First-principles data

Au1 Cu1 In2(10-10) slab (P-3m1), 10.9 Å thick; AM05 (remark: doubtful); DOS within ~0.2 eV of E_F 0.402 states/eV per atom
N2 Nb1 V1 (P-6), neutral Nb vacancy defect (site 1 of 3), 36 atoms per supercell, pure elements as reference; PBEsol; defect formation enthalpy ΔH_f 2.9 eV
Si1 Sn1 (Ama2), Si-site As (3-fold site), 1-in-16 replacement; PBEsol; DOS within ~0.4 eV of E_F 0.406 states/eV per atom
CuPt-type InAlP2(11-20) slab, 6.1 Å thick; HSE06; calculated E_g 1.3 eV [experimental value: In0.5Al0.5P (zincblende random alloy, F-43m): smallest direct gap 2.6 eV (film, low-temperature optical absorption)]